Computed values

Calculations on GdTiO3 (space group Pm-3m) with PBEsol yield a max. atomic spin moment ms of 6.517 μB.

With PBEsol, we obtain for Ta3TiP4 (space group Pm-3m) an electronic DOS in a window of about ±0.2 eV centered on the Fermi energy of 0.713 states/eV per atom.

Calculations on a 2D sheet of CrTaTe4 with r²SCAN yield an electronic DOS in a window of about ±0.2 eV centered on the Fermi energy of 0.219 states/eV per atom, an electron spin polarization in an energy window around EF of -46.60 % and a max. atomic spin moment ms of 3.000 μB.

With rVV10, we obtain for SbBN2 (space group P-6m2) a formation energy of 1.6 eV atom⁻¹.

Calculations on CoNi2Pd2 (space group R3m) (in the CoNi2Cu2 lattice) with PBEsol yield a net spin moment of 0.7 μB/atom.

Experimentally, Sr3Ti2O7 (I4/mmm) has a = 3.898, c = 20.341 Å (powder, 300 K, X-ray diffraction). With PBEsol, we obtain for n = 2 Ruddlesden–Popper Sr3Ti2O7 a lattice parameter along the a axis of 3.890 Å, a unit cell dimension c of 20.25 Å, a crystal density of 5.099 g/cm³ and a mean nearest-neighbor separation of 2.103 Å.

With r²SCAN, we obtain for PdAuSn8 (space group C222) an electronic DOS in a window of about ±0.2 eV centered on the Fermi energy of 0.368 states/eV per atom.

With PET-OMat-S+D3(BJ) (machine-learned potential), we obtain for trigonal Te (-0.8% (0001) biaxial strain) a lowest optical phonon frequency at Γ (imaginary shown as negative) of 80.43 cm^-1.

With r²SCAN, we obtain for tetragonal WO3 (space group P4/ncc) (at 8 GPa) a lowest optical phonon frequency at Γ (imaginary shown as negative) of -90.22 cm^-1.

With HSE06, we obtain for Na2Sb4O11 (space group R-3c) a calculated Eg (direct) of 2.766 eV.

Calculations on B1 LaAs with revPBE (remark: without LO-TO splitting) yield a highest Γ-point phonon frequency of 125 cm^-1.

Calculations on Li2Al4PtNi (space group R-3m) with PET-OMat-S (machine-learned potential) yield an incompressibility of 112 GPa.

Calculations on Tl5VO4 (space group Pmn21) with r²SCAN yield a max. atomic spin moment ms of 0.000 μB.

Calculations on AlB2-type ZrB2 (+3.6% strain along the [11-20] axis, no transverse cell relaxation) with r²SCAN yield an electronic DOS in a window of about ±0.2 eV centered on the Fermi energy of 0.104 states/eV per atom, an E_strain of 22.13 meV/atom and a uniaxial stress (tension positive) of 18.53 GPa.

With PET-MAD-S 1.6+D3(BJ) (machine-learned potential), we obtain for W4S3Se5 (space group P3m1) (+2% biaxial strain in the (0001) plane, other dimensions held) an E_strain of 12.47 meV/atom and a mean in-plane stress (negative in compression) of 4.930 GPa.

With PBEsol, we obtain for NiCu (space group Cmmm) a mean magnitude of the group velocity on the Fermi surface of 3.344 10⁵ m/s and a ΔE (vs. P4/mmm phase) of 17.14 meV/atom.